| Formula | Symmetry | Case | Functional | Remark | Result | experimental value |
|---|---|---|---|---|---|---|
| HfTa4C5 | R-3m | -0.5% biaxial strain in the (0001) plane | DFT (r2SCAN) | - | DOS within ~0.2 eV of EF 0.259 states/eV per atom | - |
| ZrH2 | Fm-3m | on the lattice of TiH2 | DFT (PBE) | - | DOS within ~0.2 eV of EF 0.370 states/eV per atom; average Fermi velocity 3.064 10⁵ m/s; second-order elastic constant C11 217.7 GPa; second-order elastic constant C12 375.8 GPa; second-order elastic constant C44 -73.41 GPa | - |
| rock-salt SiC | - | - | DFT (r2SCAN) | - | DOS within ~0.2 eV of EF 0.100 states/eV per atom; modulus of rigidity (Hill average) 246.2 GPa; E_VRH 563.8 GPa; energy relative to the R-3m phase 452.5 meV atom⁻¹; Poisson's ratio (Voigt–Reuss–Hill average) 0.145; polycrystalline longitudinal elastic wave velocity vl 12.06 km s⁻¹ | SiC (P63mc): longitudinal speed of sound 12.13 km/s (ceramic, pressureless sintered Enhanced Hexoloy, residual porosity, density 3.156 g/cm3, ultrasonic); SiC (phase not stated): shear modulus 187 GPa (ceramic), Young's modulus 420 GPa (ceramic); SiC (α, P63mc): Poisson's ratio 0.16 (ceramic, 1% voids, 3.177 g/cm3) |
| CoNiSi2 | P21 | +3% uniaxial strain along [001] | DFT (PBE) | - | DOS within ~0.2 eV of EF 0.407 states/eV per atom; elastic strain energy 5.565 meV atom⁻¹; σ (uniaxial, tension positive) 5.330 GPa | - |
| L12 TiCo3 | Pm-3m | - | DFT (PBEsol) | doubtful | DOS within ~0.2 eV of EF 1.327 states/eV per atom; spin polarization P close to the Fermi level -41.81 % | - |
| FeIrP | Amm2 | - | TPSS | - | DOS within ~0.2 eV of EF 0.254 states/eV per atom; spin polarization P close to the Fermi level -46.87 %; maximum local spin moment 2.401 μB | - |
| Ba-Mg-Ga compound BaMgGa4 | Pmmm | - | DFT (PBE) | - | DOS within ~0.2 eV of EF 0.457 states/eV per atom | - |
| ordered Ta0.2Nb0.8P | C2/m | - | DFT (r2SCAN) | - | DOS within ~0.2 eV of EF 0.605 states/eV per atom | - |
| strontium zirconium niobium oxide (Sr2ZrNbO6) | P4/mmm | at 8 GPa | revPBE | - | DOS within ~0.2 eV of EF 0.215 states/eV per atom | - |
| Fe-Pd compound FePd3 | P4/mmm | - | DFT (r2SCAN) | not the ground state | DOS within ~0.2 eV of EF 0.660 states/eV per atom; average Fermi velocity 5.317 10⁵ m/s; spin polarization P close to the Fermi level -51.21 %; maximum local spin moment 3.319 μB | FePd3 (ordered AuCu3 type, Pm-3m): ordered moment 2.73 μB (for Fe) |
| Zn-Pb-Sn compound Zn2PbSn | Pm | +2% biaxial strain in the (001) plane | DFT (PBEsol) | - | DOS within ~0.2 eV of EF 0.414 states/eV per atom; average Fermi velocity 10.66 10⁵ m/s | - |
| SbB3N4 | Imm2 | at 3 GPa | DFT-LDA | - | DOS within ~0.2 eV of EF 0.207 states/eV per atom | - |
| titanium selenide (Ti5Se4) | I4/m | +0.75% biaxial strain in the (001) plane | DFT (r2SCAN) | - | DOS within ~0.2 eV of EF 0.727 states/eV per atom; elastic strain energy 1.287 meV atom⁻¹; mean in-plane stress σ∥ (positive = tensile) 1.384 GPa | - |
| Ni | P6/mmm | - | DFT (r2SCAN) | - | DOS within ~0.2 eV of EF 1.402 states/eV per atom; average Fermi velocity 2.021 10⁵ m/s; spin polarization P close to the Fermi level -79.36 %; maximum local spin moment 0.714 μB | Ni (Fm-3m): ordered moment 0.62 μB (for Ni, neutron scattering) |
| RuNiAl2 | P4/mmm | -2% biaxial strain in the (001) plane | DFT (PBE) | - | DOS within ~0.2 eV of EF 0.347 states/eV per atom; average Fermi velocity 5.399 10⁵ m/s | - |
| molybdenum vanadium sulfide (MoVS4) | P-6m2 | - | DFT-LDA | - | DOS within ~0.2 eV of EF 0.512 states/eV per atom; maximum local spin moment 0.000 μB | - |
| strontium zinc antimonide (SrZn2Sb2) | P-3m1 | at 4 GPa | DFT (PBE) | - | DOS within ~0.2 eV of EF 0.042 states/eV per atom | - |
| In2SbF | P-6m2 | at 4 GPa | DFT-LDA | doubtful | DOS within ~0.2 eV of EF 0.451 states/eV per atom | - |
| TiZrCN | P4/mmm | -1.5% uniaxial strain along [100] | DFT (r2SCAN) | - | DOS within ~0.2 eV of EF 0.315 states/eV per atom; average Fermi velocity 6.432 10⁵ m/s; elastic strain energy 3.457 meV atom⁻¹; σ (uniaxial, tension positive) -6.510 GPa | - |
| titanium niobium oxide (TiNbO4) | I-4m2 | +3.6% biaxial strain in the (001) plane | RPBE | - | DOS within ~0.2 eV of EF 0.543 states/eV per atom; spin polarization P close to the Fermi level 67.07 %; maximum local spin moment 0.451 μB | - |
| ordered Ge0.5Sn0.5C | R3m | - | DFT (PBE) | - | DOS within ~0.2 eV of EF 0.063 states/eV per atom | - |
| zirconium hafnium nitride (ZrHfN) | Pmn2_1 | on the lattice of ZrTiN | DFT (r2SCAN) | - | DOS within ~0.2 eV of EF 0.400 states/eV per atom | - |
| niobium oxide (NbO2) | I4_1/amd | at 6 GPa | DFT (PBE) | - | DOS within ~0.2 eV of EF 0.238 states/eV per atom; ΔH relative to the CaF₂-type structure -123.8 meV atom⁻¹ | - |
| fluorite-type PtSn2 | Fm-3m | -0.8% biaxial strain in the (001) plane | DFT (PBEsol) | - | DOS within ~0.2 eV of EF 0.341 states/eV per atom; average Fermi velocity 8.893 10⁵ m/s; elastic strain energy 1.054 meV atom⁻¹; mean in-plane stress σ∥ (positive = tensile) -1.026 GPa | - |